Relaxed structures from a DFT study of interstitial Mo in WSe2 (P63/mmc)

They can include metastable forms and reference structures, such as a clean host or a free molecule. Learned potentials proposed many of the starting structures, and made any amorphous part.

A periodic cell (MoSe36W18, charge +4), relaxed in r2SCAN+rVV10 with forces of up to 0.14 eV/Å left:
55
Lattice="9.9001 0 0 4.95 8.5737 0 0 0 13.1509" pbc="T T T"
Se 3.296 3.781 1.644
Se 6.605 3.785 1.632
Se 1.644 0.894 1.694
Se 4.946 0.916 1.654
Se 8.255 0.927 1.676
Se 9.905 3.797 1.664
Se 8.264 6.631 1.67
Se 11.546 6.631 1.674
Se 4.971 6.658 1.685
W 3.299 1.877 3.31
W 6.59 1.876 3.302
W 9.89 1.909 3.34
W 4.945 4.71 3.302
W 8.233 4.717 3.322
W 11.559 4.718 3.329
W 9.896 7.593 3.33
W 13.172 7.574 3.338
W 6.628 7.56 3.356
Se 1.658 0.932 4.982
Se 4.955 0.943 4.976
Se 8.24 0.93 4.98
Se 3.32 3.776 4.98
Se 6.586 3.77 4.973
Se 9.901 3.792 4.996
Se 4.949 6.622 4.981
Se 8.27 6.623 5.004
Se 11.549 6.635 4.995
Se 3.302 1.902 8.141
Se 6.582 1.912 8.134
Se 4.949 4.744 8.141
Se 9.901 1.917 8.157
Se 8.262 4.768 8.163
Se 11.531 4.762 8.157
Se 6.608 7.607 8.154
Se 9.894 7.593 8.16
Se 13.191 7.606 8.155
W 4.954 0.943 9.807
W 1.678 0.962 9.797
W 8.221 0.975 9.784
W 3.291 3.817 9.809
W 6.617 3.819 9.815
W 9.903 3.83 9.835
W 4.96 6.628 9.797
W 8.258 6.662 9.834
W 11.55 6.66 9.827
Se 9.884 1.883 11.449
Se 13.205 7.635 11.445
Se 3.305 1.903 11.464
Se 6.585 1.905 11.468
Se 4.945 4.74 11.474
Se 8.243 4.754 11.505
Se 11.554 4.757 11.493
Se 6.592 7.611 11.463
Se 9.902 7.621 11.483
Mo 14.844 8.566 13.142

A periodic cell (MoSe36W18, charge +4, atomic moments summing to 1.8 μB), relaxed in r2SCAN+rVV10:
55
Lattice="9.9001 0 0 4.95 8.5737 0 0 0 13.1509" pbc="T T T"
Se 1.659 0.92 1.723
Se 4.952 0.921 1.677
Se 8.241 0.923 1.715
Se 3.303 3.779 1.673
Se 6.607 3.781 1.662
Se 9.903 3.788 1.685
Se 4.95 6.635 1.712
Se 8.26 6.633 1.687
Se 11.546 6.633 1.691
W 3.319 1.885 3.344
W 6.577 1.888 3.342
W 4.953 4.701 3.339
W 8.24 4.722 3.345
W 11.554 4.723 3.348
W 9.894 1.894 3.37
W 6.615 7.569 3.372
W 9.897 7.592 3.35
W 13.178 7.573 3.372
Se 1.664 0.93 5.001
Se 4.955 0.935 5.007
Se 8.239 0.931 5.004
Se 3.314 3.779 5.006
Se 6.595 3.777 5.007
Se 9.902 3.791 5.011
Se 4.952 6.621 5.006
Se 8.262 6.63 5.013
Se 11.543 6.632 5.015
Se 3.306 1.905 8.123
Se 6.588 1.907 8.124
Se 9.898 1.916 8.132
Se 4.947 4.746 8.127
Se 8.255 4.761 8.13
Se 11.536 4.759 8.131
Se 6.611 7.606 8.133
Se 9.895 7.602 8.129
Se 13.185 7.607 8.135
W 4.953 0.945 9.787
W 1.672 0.964 9.765
W 8.235 0.968 9.765
W 3.296 3.814 9.789
W 6.61 3.815 9.792
W 9.897 3.836 9.798
W 4.956 6.644 9.767
W 8.272 6.65 9.795
W 11.53 6.653 9.793
Se 3.303 1.904 11.447
Se 6.589 1.904 11.45
Se 9.9 1.902 11.424
Se 6.608 7.614 11.423
Se 13.191 7.616 11.414
Se 4.946 4.75 11.452
Se 8.243 4.756 11.475
Se 11.547 4.758 11.464
Se 9.898 7.616 11.46
Mo 4.949 8.556 13.144

A periodic cell (MoSe36W18, charge +2, atomic moments summing to 1.8 μB), relaxed in r2SCAN+rVV10:
55
Lattice="9.9001 0 0 4.95 8.5737 0 0 0 13.1509" pbc="T T T"
Se 1.636 0.933 1.738
Se 4.946 0.956 1.67
Se 8.262 0.976 1.722
Se 3.295 3.816 1.664
Se 6.603 3.819 1.662
Se 9.901 3.815 1.682
Se 4.982 6.687 1.733
Se 8.25 6.675 1.688
Se 11.554 6.678 1.681
W 3.308 1.918 3.334
W 6.574 1.919 3.335
W 4.944 4.739 3.333
W 8.247 4.763 3.341
W 11.549 4.765 3.338
W 9.898 7.624 3.341
W 9.894 1.935 3.386
W 6.626 7.6 3.405
W 13.186 7.616 3.369
Se 1.667 0.97 5.023
Se 4.949 0.967 5.001
Se 8.231 0.967 5.013
Se 3.305 3.812 5
Se 6.592 3.811 5.002
Se 9.903 3.836 5.019
Se 4.944 6.649 5.019
Se 8.28 6.658 5.028
Se 11.546 6.67 5.011
Se 3.304 1.903 8.134
Se 6.569 1.916 8.116
Se 9.906 1.925 8.125
Se 4.946 4.737 8.125
Se 8.258 4.762 8.143
Se 11.545 4.761 8.144
Se 6.619 7.607 8.131
Se 9.9 7.607 8.143
Se 13.182 7.604 8.122
W 8.223 0.974 9.739
W 4.952 0.949 9.803
W 1.663 0.957 9.776
W 3.301 3.809 9.807
W 6.603 3.811 9.803
W 9.906 3.834 9.812
W 4.956 6.639 9.758
W 8.275 6.654 9.809
W 11.541 6.655 9.811
Se 9.868 1.887 11.411
Se 6.587 7.598 11.422
Se 13.214 7.641 11.405
Se 3.295 1.896 11.463
Se 6.599 1.899 11.457
Se 4.948 4.759 11.462
Se 8.246 4.755 11.482
Se 11.554 4.757 11.48
Se 9.903 7.617 11.475
Mo 14.848 8.572 13.148

A periodic cell (MoSe36W18, charge +2, atomic moments summing to 3.7 μB), relaxed in r2SCAN+rVV10:
55
Lattice="9.9001 0 0 4.95 8.5737 0 0 0 13.1509" pbc="T T T"
Se 1.699 0.988 1.728
Se 4.946 0.961 1.693
Se 8.235 0.974 1.723
Se 3.3 3.808 1.688
Se 6.599 3.812 1.673
Se 9.902 3.817 1.685
Se 4.955 6.662 1.727
Se 8.254 6.673 1.686
Se 11.543 6.669 1.688
W 8.239 4.759 3.342
W 11.549 4.761 3.349
W 3.325 1.923 3.38
W 6.575 1.921 3.357
W 9.904 1.919 3.369
W 4.949 4.735 3.35
W 6.616 7.623 3.369
W 9.896 7.623 3.351
W 13.177 7.614 3.368
Se 1.661 0.963 5.024
Se 4.961 0.954 5.029
Se 8.243 0.962 5.013
Se 3.304 3.826 5.027
Se 6.597 3.814 5.018
Se 9.896 3.821 5.012
Se 4.951 6.663 5.008
Se 8.255 6.664 5.014
Se 11.542 6.666 5.018
Se 3.307 1.907 8.127
Se 6.594 1.91 8.13
Se 9.899 1.911 8.136
Se 11.545 4.747 8.118
Se 4.953 4.752 8.132
Se 8.253 4.76 8.127
Se 6.606 7.612 8.132
Se 9.888 7.62 8.116
Se 13.189 7.61 8.12
W 1.673 0.96 9.776
W 4.954 0.951 9.793
W 8.234 0.951 9.775
W 3.301 3.813 9.795
W 6.611 3.815 9.802
W 9.901 3.838 9.794
W 4.945 6.654 9.775
W 8.274 6.652 9.788
W 11.524 6.651 9.764
Se 9.895 1.912 11.418
Se 6.615 7.599 11.421
Se 13.15 7.585 11.416
Se 3.307 1.905 11.457
Se 6.596 1.9 11.459
Se 4.948 4.757 11.459
Se 8.25 4.761 11.472
Se 11.55 4.766 11.456
Se 9.904 7.613 11.451
Mo -0.001 0 13.147

A periodic cell (MoSe36W18), relaxed in r2SCAN+rVV10:
55
Lattice="9.9001 0 0 4.95 8.5737 0 0 0 13.1509" pbc="T T T"
Se 4.954 0.952 1.67
Se 3.296 3.822 1.672
Se 6.612 3.825 1.667
Se 9.901 3.796 1.697
Se 8.235 6.683 1.699
Se 11.568 6.685 1.706
Se 1.581 0.915 1.769
Se 8.322 0.915 1.765
Se 4.95 6.759 1.765
W 3.307 1.91 3.332
W 6.592 1.912 3.33
W 4.949 4.76 3.331
W 9.895 1.946 3.441
W 8.261 4.771 3.351
W 11.538 4.765 3.352
W 6.63 7.6 3.444
W 9.894 7.619 3.353
W 13.166 7.604 3.446
Se 4.956 0.97 4.997
Se 3.313 3.812 4.994
Se 6.596 3.813 4.991
Se 9.903 3.856 5.047
Se 11.509 6.65 5.049
Se 1.683 0.976 5.052
Se 8.222 0.977 5.054
Se 4.952 6.639 5.057
Se 8.292 6.652 5.051
Se 3.339 1.923 8.098
Se 6.556 1.921 8.091
Se 9.901 1.935 8.088
Se 4.945 4.716 8.095
Se 11.537 4.762 8.15
Se 6.63 7.599 8.09
Se 9.893 7.604 8.147
Se 13.167 7.599 8.093
Se 8.254 4.761 8.153
W 1.682 0.969 9.703
W 8.219 0.978 9.697
W 4.958 6.626 9.701
W 4.957 0.954 9.792
W 3.311 3.811 9.793
W 6.587 3.802 9.792
W 9.901 3.814 9.814
W 8.258 6.662 9.815
W 11.542 6.664 9.813
Se 9.898 1.817 11.381
Se 3.283 1.89 11.44
Se 6.615 1.891 11.445
Se 4.949 4.778 11.448
Se 6.53 7.656 11.381
Se 13.273 7.661 11.371
Se 8.237 4.748 11.476
Se 11.554 4.754 11.473
Se 9.898 7.621 11.475
Mo 14.834 8.565 13.146

A periodic cell (MoSe36W18, atomic moments summing to 1.8 μB), relaxed in r2SCAN+rVV10 with forces of up to 0.10 eV/Å left:
55
Lattice="9.9001 0 0 4.95 8.5737 0 0 0 13.1509" pbc="T T T"
Se 1.654 0.946 1.718
Se 8.261 0.943 1.728
Se 4.949 0.964 1.698
Se 3.298 3.812 1.682
Se 6.602 3.816 1.675
Se 9.901 3.805 1.681
Se 4.954 6.714 1.743
Se 8.248 6.679 1.686
Se 11.557 6.678 1.689
W 4.944 4.746 3.346
W 8.249 4.768 3.344
W 11.546 4.766 3.346
W 3.306 1.92 3.371
W 6.59 1.917 3.359
W 9.9 1.925 3.386
W 6.634 7.612 3.404
W 9.897 7.617 3.354
W 13.166 7.613 3.406
Se 1.663 0.967 5.037
Se 4.955 0.962 5.017
Se 8.243 0.969 5.034
Se 3.303 3.822 5.016
Se 6.597 3.818 5.01
Se 9.9 3.829 5.016
Se 4.952 6.656 5.027
Se 8.275 6.656 5.034
Se 11.528 6.658 5.034
Se 3.322 1.916 8.111
Se 6.574 1.917 8.111
Se 9.898 1.917 8.118
Se 4.949 4.745 8.128
Se 8.252 4.756 8.134
Se 11.547 4.751 8.128
Se 6.607 7.605 8.111
Se 9.894 7.612 8.127
Se 13.187 7.607 8.107
W 1.683 0.961 9.738
W 8.215 0.962 9.741
W 4.953 0.957 9.791
W 3.304 3.809 9.798
W 6.601 3.806 9.8
W 9.905 3.827 9.799
W 4.95 6.648 9.759
W 8.26 6.657 9.784
W 11.543 6.653 9.773
Se 9.896 1.859 11.401
Se 6.59 7.632 11.417
Se 9.901 7.61 11.446
Se 13.194 7.627 11.426
Se 3.293 1.896 11.455
Se 6.601 1.895 11.458
Se 4.948 4.769 11.463
Se 8.248 4.757 11.47
Se 11.551 4.761 11.462
Mo 4.947 8.57 13.146

A periodic cell (MoSe36W18, charge -2, atomic moments summing to 1.7 μB), relaxed in r2SCAN+rVV10:
55
Lattice="9.9001 0 0 4.95 8.5737 0 0 0 13.1509" pbc="T T T"
Mo 3.243 1.859 0.467
Se 1.477 0.873 1.688
Se 5.051 0.943 1.702
Se 8.238 0.974 1.749
Se 6.608 3.816 1.723
Se 9.917 3.81 1.73
Se 3.326 3.873 1.704
Se 4.949 6.646 1.738
Se 8.255 6.685 1.726
Se 11.558 6.666 1.723
W 3.306 1.895 3.415
W 6.612 1.944 3.429
W 9.867 1.919 3.426
W 4.979 4.75 3.418
W 8.257 4.766 3.386
W 11.543 4.768 3.409
W 6.585 7.595 3.409
W 9.908 7.612 3.399
W 13.194 7.618 3.389
Se 1.656 0.957 5.047
Se 8.244 0.944 5.079
Se 4.952 0.956 5.053
Se 3.304 3.803 5.051
Se 6.635 3.836 5.086
Se 9.896 3.828 5.069
Se 4.942 6.67 5.067
Se 8.26 6.672 5.053
Se 11.559 6.676 5.059
Se 3.302 1.907 8.088
Se 6.63 1.922 8.08
Se 9.875 1.911 8.084
Se 4.983 4.774 8.086
Se 8.256 4.764 8.144
Se 11.518 4.775 8.085
Se 6.59 7.596 8.08
Se 9.901 7.586 8.079
Se 13.197 7.618 8.132
W 1.606 0.927 9.711
W 5.008 0.918 9.703
W 3.301 3.878 9.708
W 8.25 0.975 9.776
W 6.593 3.8 9.778
W 9.926 3.79 9.779
W 4.97 6.662 9.775
W 8.246 6.707 9.776
W 11.53 6.658 9.77
Se 3.315 1.909 11.286
Se 6.572 1.892 11.44
Se 9.923 1.883 11.447
Se 4.931 4.748 11.437
Se 8.253 4.768 11.432
Se 11.569 4.751 11.44
Se 9.899 7.644 11.438
Se 13.194 7.617 11.431
Se 6.594 7.652 11.444

A periodic cell (MoSe36W18, charge -4), relaxed in r2SCAN+rVV10:
55
Lattice="9.9001 0 0 4.95 8.5737 0 0 0 13.1509" pbc="T T T"
Mo 3.278 1.895 0.502
Se 1.5 0.873 1.62
Se 5.072 0.908 1.643
Se 3.321 3.933 1.644
Se 6.608 3.816 1.71
Se 9.916 3.806 1.716
Se 8.255 6.686 1.722
Se 8.245 0.986 1.758
Se 4.968 6.655 1.752
Se 11.544 6.661 1.75
W 3.294 1.897 3.359
W 9.882 1.944 3.431
W 6.597 1.958 3.424
W 4.988 4.74 3.419
W 8.257 4.765 3.388
W 11.523 4.751 3.423
W 6.616 7.587 3.43
W 9.88 7.593 3.426
W 13.194 7.615 3.388
Se 1.67 0.966 5.035
Se 4.925 0.964 5.035
Se 3.302 3.78 5.035
Se 8.237 0.942 5.066
Se 6.63 3.832 5.089
Se 9.885 3.823 5.081
Se 4.936 6.667 5.065
Se 8.251 6.655 5.077
Se 11.565 6.673 5.065
Se 3.301 1.905 8.096
Se 6.624 1.923 8.08
Se 9.872 1.906 8.074
Se 4.984 4.769 8.09
Se 11.52 4.775 8.085
Se 6.582 7.598 8.068
Se 9.906 7.587 8.075
Se 13.195 7.619 8.136
Se 8.263 4.769 8.156
W 1.596 0.918 9.71
W 5.005 0.908 9.709
W 3.294 3.876 9.715
W 8.247 0.982 9.777
W 6.594 3.796 9.781
W 9.941 3.772 9.784
W 4.976 6.661 9.776
W 8.241 6.732 9.776
W 11.525 6.655 9.771
Se 3.299 1.901 11.33
Se 4.932 4.743 11.443
Se 8.263 4.776 11.428
Se 13.195 7.619 11.436
Se 6.564 1.895 11.45
Se 9.931 1.875 11.462
Se 11.574 4.746 11.453
Se 9.898 7.649 11.451
Se 6.592 7.662 11.459

A periodic cell (MoSe36W18, charge +6), relaxed in r2SCAN+rVV10 with forces of up to 0.16 eV/Å left:
55
Lattice="9.9001 0 0 4.95 8.5737 0 0 0 13.1509" pbc="T T T"
Mo 14.757 8.523 0.078
Se 6.607 3.776 1.634
Se 1.639 0.913 1.695
Se 4.94 0.916 1.654
Se 8.244 1 1.695
Se 3.294 3.767 1.653
Se 9.902 3.796 1.671
Se 5.013 6.59 1.665
Se 8.268 6.623 1.67
Se 11.536 6.624 1.665
W 3.303 1.874 3.326
W 6.564 1.887 3.319
W 4.953 4.692 3.312
W 8.228 4.713 3.333
W 11.556 4.715 3.33
W 9.893 7.601 3.33
W 13.195 7.577 3.288
W 9.903 1.922 3.368
W 6.636 7.561 3.353
Se 1.661 0.925 4.994
Se 4.949 0.935 4.992
Se 8.239 0.921 4.967
Se 3.312 3.78 4.985
Se 6.589 3.774 4.994
Se 9.905 3.803 5.011
Se 4.947 6.628 4.966
Se 8.266 6.632 5.003
Se 11.575 6.654 4.971
Se 3.302 1.897 8.142
Se 6.588 1.911 8.129
Se 4.954 4.731 8.124
Se 9.893 7.59 8.146
Se 9.901 1.914 8.159
Se 8.277 4.771 8.166
Se 11.524 4.763 8.158
Se 6.611 7.612 8.16
Se 13.192 7.61 8.153
W 4.958 0.933 9.793
W 1.675 0.971 9.794
W 8.215 0.985 9.778
W 3.293 3.82 9.795
W 6.628 3.828 9.805
W 9.909 3.817 9.836
W 4.959 6.613 9.77
W 8.269 6.671 9.829
W 11.541 6.67 9.812
Se 13.227 7.626 11.43
Se 3.309 1.907 11.454
Se 6.584 1.911 11.461
Se 9.882 1.867 11.481
Se 4.949 4.742 11.465
Se 8.248 4.766 11.502
Se 11.56 4.768 11.48
Se 6.556 7.617 11.463
Se 9.906 7.627 11.484

A periodic cell (MoSe36W18, charge +6, atomic moments summing to 1.9 μB), relaxed in r2SCAN+rVV10:
55
Lattice="9.9001 0 0 4.95 8.5737 0 0 0 13.1509" pbc="T T T"
Se 4.95 0.918 1.707
Se 8.254 0.918 1.747
Se 3.3 3.779 1.702
Se 6.606 3.78 1.685
Se 9.904 3.791 1.715
Se 4.949 6.643 1.742
Se 8.265 6.629 1.721
Se 11.544 6.63 1.724
Se 1.648 0.915 1.751
W 3.314 1.885 3.375
W 6.577 1.889 3.37
W 9.896 1.907 3.407
W 4.954 4.7 3.367
W 8.236 4.716 3.381
W 11.553 4.721 3.388
W 6.619 7.565 3.407
W 9.899 7.593 3.39
W 13.174 7.57 3.41
Se 1.663 0.929 5.029
Se 4.954 0.942 5.035
Se 8.241 0.934 5.027
Se 3.318 3.778 5.032
Se 6.591 3.774 5.034
Se 9.901 3.796 5.049
Se 4.953 6.62 5.031
Se 8.264 6.63 5.044
Se 11.543 6.632 5.05
Se 3.307 1.905 8.087
Se 6.585 1.907 8.092
Se 9.897 1.918 8.106
Se 4.949 4.74 8.088
Se 8.259 4.763 8.103
Se 11.531 4.76 8.105
Se 6.61 7.603 8.109
Se 9.895 7.596 8.103
Se 13.186 7.607 8.109
W 4.951 0.944 9.747
W 1.675 0.967 9.727
W 8.23 0.973 9.729
W 3.297 3.816 9.75
W 4.955 6.63 9.729
W 6.613 3.821 9.756
W 9.895 3.837 9.771
W 8.273 6.649 9.767
W 11.534 6.652 9.763
Se 3.306 1.907 11.413
Se 6.585 1.908 11.416
Se 9.901 1.893 11.394
Se 4.946 4.746 11.422
Se 11.549 4.758 11.435
Se 6.594 7.619 11.39
Se 9.9 7.619 11.431
Se 13.203 7.623 11.383
Se 8.243 4.758 11.452
Mo 4.947 8.556 13.145

A periodic cell (MoSe36W18, charge -3, atomic moments summing to 0.9 μB), relaxed in r2SCAN+rVV10:
55
Lattice="9.9001 0 0 4.95 8.5737 0 0 0 13.1509" pbc="T T T"
Mo 3.269 1.869 0.504
Se 1.438 0.854 1.63
Se 5.094 0.929 1.667
Se 6.613 3.819 1.719
Se 9.909 3.809 1.72
Se 3.331 3.907 1.67
Se 4.948 6.641 1.742
Se 8.251 6.681 1.717
Se 11.556 6.66 1.729
Se 8.235 0.98 1.76
W 3.297 1.891 3.367
W 9.876 1.93 3.425
W 6.609 1.962 3.438
W 4.994 4.743 3.425
W 8.257 4.768 3.389
W 11.534 4.754 3.406
W 6.591 7.597 3.404
W 9.898 7.61 3.395
W 13.194 7.615 3.387
Se 1.671 0.965 5.035
Se 4.932 0.963 5.039
Se 3.303 3.784 5.034
Se 8.246 0.945 5.074
Se 6.639 3.841 5.098
Se 9.893 3.825 5.072
Se 4.946 6.671 5.064
Se 8.254 6.676 5.052
Se 11.552 6.672 5.051
Se 3.301 1.906 8.097
Se 6.626 1.924 8.085
Se 9.872 1.91 8.081
Se 4.98 4.771 8.096
Se 11.524 4.775 8.092
Se 6.586 7.595 8.073
Se 9.904 7.59 8.082
Se 13.195 7.619 8.134
Se 8.26 4.768 8.153
W 1.6 0.918 9.709
W 5.004 0.916 9.713
W 3.296 3.87 9.723
W 8.248 0.975 9.778
W 6.597 3.801 9.783
W 9.935 3.784 9.785
W 4.972 6.665 9.779
W 8.241 6.719 9.779
W 11.53 6.658 9.775
Se 3.296 1.893 11.323
Se 6.572 1.894 11.446
Se 4.934 4.749 11.441
Se 8.26 4.773 11.433
Se 9.898 7.647 11.448
Se 13.195 7.62 11.438
Se 9.929 1.879 11.453
Se 11.571 4.75 11.452
Se 6.595 7.659 11.455

A periodic cell (MoSe36W18, charge -1, atomic moments summing to 2.5 μB), relaxed in r2SCAN+rVV10:
55
Lattice="9.9001 0 0 4.95 8.5737 0 0 0 13.1509" pbc="T T T"
Mo 3.305 1.905 0.446
Se 1.534 0.893 1.731
Se 5.053 0.924 1.732
Se 8.246 0.969 1.747
Se 6.604 3.813 1.734
Se 9.911 3.815 1.734
Se 3.308 3.899 1.734
Se 4.952 6.654 1.74
Se 8.252 6.677 1.732
Se 11.553 6.668 1.726
W 3.296 1.891 3.418
W 6.616 1.929 3.428
W 9.876 1.925 3.424
W 4.973 4.756 3.421
W 8.253 4.765 3.393
W 11.528 4.78 3.419
W 6.592 7.587 3.417
W 9.903 7.598 3.409
W 13.193 7.617 3.392
Se 8.248 0.943 5.076
Se 1.649 0.951 5.057
Se 4.946 0.953 5.056
Se 3.295 3.802 5.054
Se 6.625 3.829 5.084
Se 9.889 3.821 5.077
Se 4.939 6.668 5.072
Se 8.252 6.663 5.067
Se 11.559 6.679 5.072
Se 3.301 1.906 8.076
Se 6.628 1.921 8.078
Se 9.872 1.914 8.083
Se 4.98 4.775 8.085
Se 8.252 4.764 8.131
Se 11.521 4.776 8.081
Se 6.591 7.591 8.079
Se 9.902 7.585 8.075
Se 13.198 7.619 8.125
W 1.607 0.925 9.701
W 5.005 0.918 9.694
W 3.298 3.872 9.704
W 8.248 0.969 9.771
W 6.597 3.805 9.772
W 9.918 3.803 9.774
W 4.965 6.664 9.772
W 8.25 6.693 9.77
W 11.537 6.661 9.768
Se 3.298 1.898 11.249
Se 6.573 1.892 11.43
Se 9.919 1.888 11.43
Se 4.932 4.75 11.429
Se 8.252 4.766 11.431
Se 11.566 4.752 11.431
Se 6.596 7.644 11.431
Se 9.899 7.641 11.428
Se 13.196 7.619 11.431

A periodic cell (MoSe36W18, charge +1, atomic moments summing to 0.9 μB), relaxed in r2SCAN+rVV10 with forces of up to 0.12 eV/Å left:
55
Lattice="9.9001 0 0 4.95 8.5737 0 0 0 13.1509" pbc="T T T"
Se 1.627 0.942 1.743
Se 4.95 0.958 1.67
Se 8.265 0.96 1.733
Se 3.3 3.814 1.668
Se 6.604 3.818 1.667
Se 9.901 3.807 1.681
Se 4.961 6.689 1.738
Se 8.244 6.679 1.683
Se 11.564 6.682 1.682
W 3.314 1.916 3.34
W 6.58 1.915 3.34
W 4.945 4.745 3.337
W 8.252 4.766 3.341
W 11.546 4.764 3.337
W 9.897 7.623 3.339
W 9.892 1.939 3.398
W 6.624 7.602 3.404
W 13.177 7.611 3.394
Se 1.671 0.97 5.027
Se 4.953 0.961 5.003
Se 8.232 0.968 5.027
Se 3.304 3.815 5.001
Se 6.597 3.813 5.001
Se 9.904 3.843 5.023
Se 4.949 6.65 5.028
Se 8.279 6.66 5.025
Se 11.536 6.664 5.017
Se 3.314 1.909 8.127
Se 6.571 1.913 8.119
Se 9.9 1.923 8.116
Se 4.945 4.731 8.122
Se 8.252 4.76 8.143
Se 11.545 4.759 8.143
Se 6.617 7.605 8.117
Se 9.897 7.612 8.142
Se 13.178 7.604 8.117
W 8.225 0.972 9.741
W 4.957 6.634 9.746
W 1.672 0.962 9.75
W 4.952 0.95 9.806
W 3.303 3.81 9.807
W 6.597 3.807 9.803
W 9.904 3.828 9.807
W 8.269 6.659 9.805
W 11.535 6.657 9.804
Se 9.889 1.884 11.407
Se 6.585 7.614 11.412
Se 13.222 7.632 11.401
Se 3.286 1.892 11.462
Se 6.606 1.895 11.461
Se 4.949 4.767 11.463
Se 8.246 4.756 11.477
Se 11.55 4.76 11.476
Se 9.9 7.615 11.474
Mo -0.001 0 13.148

A periodic cell (MoSe36W18, charge +1, atomic moments summing to 2.8 μB), relaxed in r2SCAN+rVV10:
{"group": "P-1", "cell": {"a": 9.9, "b": 9.9, "c": 13.151, "alpha": 90.0, "beta": 90.0, "gamma": 120.0}, "sites": [["Mo", "1h", 0.5, 0.5, 0.5], ["Se", "2i", 0.051, 0.2752, 0.1163], ["Se", "2i", 0.0553, 0.277, 0.3708], ["Se", "2i", 0.0558, 0.6109, 0.3716], ["Se", "2i", 0.0564, 0.944, 0.3705], ["Se", "2i", 0.0565, 0.9445, 0.1175], ["Se", "2i", 0.057, 0.611, 0.1179], ["Se", "2i", 0.2733, 0.3884, 0.6309], ["Se", "2i", 0.2761, 0.3885, 0.8825], ["Se", "2i", 0.2775, 0.0562, 0.6285], ["Se", "2i", 0.2778, 0.7233, 0.8815], ["Se", "2i", 0.2779, 0.0555, 0.8816], ["Se", "2i", 0.278, 0.7222, 0.6284], ["Se", "2i", 0.3865, 0.2777, 0.3676], ["Se", "2i", 0.3869, 0.6054, 0.3672], ["Se", "2i", 0.3888, 0.276, 0.117], ["Se", "2i", 0.3891, 0.6125, 0.118], ["Se", "2i", 0.3892, 0.9446, 0.3723], ["Se", "2i", 0.3893, 0.9438, 0.1182], ["W", "2i", 0.052, 0.2761, 0.757], ["W", "2i", 0.0553, 0.9441, 0.7555], ["W", "2i", 0.0554, 0.611, 0.7552], ["W", "2i", 0.2728, 0.386, 0.24], ["W", "2i", 0.2777, 0.7246, 0.2451], ["W", "2i", 0.2782, 0.054, 0.2439], ["W", "2i", 0.3867, 0.2764, 0.7565], ["W", "2i", 0.3874, 0.6109, 0.757], ["W", "2i", 0.3892, 0.9445, 0.7545]]}

A periodic cell (MoSe36W18, charge +3, atomic moments summing to 0.9 μB), relaxed in r2SCAN+rVV10:
55
Lattice="9.9001 0 0 4.95 8.5737 0 0 0 13.1509" pbc="T T T"
Se 3.3 3.78 1.648
Se 6.607 3.783 1.635
Se 1.658 0.921 1.7
Se 4.95 0.92 1.652
Se 8.243 0.927 1.692
Se 9.902 3.787 1.659
Se 4.953 6.635 1.687
Se 8.259 6.633 1.66
Se 11.546 6.634 1.663
W 3.32 1.885 3.32
W 6.577 1.889 3.314
W 9.894 1.895 3.347
W 4.953 4.702 3.311
W 8.242 4.723 3.318
W 11.552 4.723 3.321
W 6.617 7.569 3.347
W 9.897 7.59 3.322
W 13.179 7.574 3.344
Se 1.665 0.928 4.985
Se 4.955 0.931 4.986
Se 8.237 0.929 4.987
Se 3.312 3.779 4.986
Se 6.594 3.775 4.986
Se 9.901 3.79 4.994
Se 4.951 6.619 4.986
Se 8.262 6.628 4.995
Se 11.543 6.631 4.995
Se 3.306 1.906 8.142
Se 6.588 1.908 8.142
Se 4.949 4.747 8.143
Se 9.898 1.918 8.152
Se 8.255 4.762 8.151
Se 11.537 4.759 8.151
Se 6.612 7.608 8.15
Se 9.894 7.606 8.151
Se 13.185 7.609 8.152
W 4.953 0.948 9.815
W 1.671 0.962 9.793
W 8.233 0.968 9.79
W 3.298 3.814 9.816
W 6.608 3.813 9.819
W 9.896 3.837 9.826
W 4.956 6.642 9.79
W 8.271 6.649 9.823
W 11.53 6.652 9.818
Se 9.898 1.903 11.449
Se 6.605 7.61 11.447
Se 13.193 7.614 11.437
Se 3.303 1.903 11.474
Se 6.591 1.903 11.477
Se 4.947 4.75 11.478
Se 8.242 4.755 11.501
Se 11.549 4.758 11.489
Se 9.899 7.617 11.485
Mo 4.948 8.559 13.144

A periodic cell (MoSe36W18, atomic moments summing to 1.7 μB), relaxed in r2SCAN+rVV10:
55
Lattice="9.9001 0 0 4.95 8.5737 0 0 0 13.1509" pbc="T T T"
Se 1.682 0.93 1.51
Se 8.22 0.931 1.511
Se 3.328 3.799 1.514
Se 6.573 3.791 1.514
Se 9.899 3.805 1.508
Se 8.251 6.697 1.513
Se 11.554 6.692 1.517
Se 4.948 0.948 1.56
Se 4.952 6.667 1.556
W 9.9 1.83 3.128
W 8.194 4.789 3.133
W 11.595 4.782 3.138
W 3.284 1.909 3.204
W 6.606 1.903 3.204
W 4.948 4.744 3.204
W 6.612 7.622 3.201
W 9.898 7.598 3.204
W 13.186 7.622 3.203
Se 9.896 3.796 4.655
Se 4.949 0.95 4.863
Se 1.636 0.957 4.859
Se 8.269 0.961 4.86
Se 3.286 3.821 4.862
Se 6.619 3.817 4.861
Se 8.251 6.647 4.862
Se 11.553 6.645 4.861
Se 4.954 6.669 4.862
Mo 9.879 3.832 7.014
Se 3.262 1.914 8.312
Se 6.577 1.915 8.309
Se 4.927 4.759 8.314
Se 8.168 4.796 8.347
Se 6.572 7.627 8.302
Se 9.867 7.613 8.317
Se 13.168 7.634 8.314
Se 9.867 1.869 8.354
Se 11.585 4.808 8.356
W 1.644 0.945 9.99
W 4.926 0.961 9.963
W 8.207 0.958 9.992
W 3.3 3.812 9.993
W 6.564 3.809 9.992
W 4.93 6.679 9.969
W 8.213 6.704 9.998
W 11.532 6.707 9.998
W 9.883 3.821 10.052
Se 3.285 1.903 11.645
Se 9.872 7.642 11.648
Se 6.553 1.9 11.65
Se 9.876 1.891 11.652
Se 4.928 4.78 11.651
Se 8.209 4.781 11.654
Se 11.546 4.783 11.656
Se 6.556 7.622 11.654
Se 13.191 7.627 11.65
